A-type yttrium sesquioxide in P-3m1 by SevenNet-l3i5 (machine-learned potential) -> average volume per atom 13.9 A^3/atom; vs experiment: Y2O3 (Ia-3): volume 14.81 Å³/atom (diffraction)
Sc5ZrRh4 in P4/mmm by DFT (r2SCAN) -> average volume per atom 18.0 A^3/atom
Ag5Pd3Al in Imm2 by DFT (r2SCAN) -> average volume per atom 16.1 A^3/atom
Cs2AsP2 in C2/m by vdW-DF3-opt1 -> average volume per atom 35.5 A^3/atom
BaSrIr2 in Pmc2_1 by BEEF-vdW -> average volume per atom 30.2 A^3/atom
L10 CoNi in P4/mmm by SevenNet-l3i5 (machine-learned potential) -> average volume per atom 10.9 A^3/atom
cubic dizirconium carbide by DFT-PBEsol -> average volume per atom 16.9 A^3/atom
orthorhombic terbium cobaltate by DFT-PBEsol -> average volume per atom 10.2 A^3/atom; vs experiment: volume 10.42 Å³/atom (diffraction)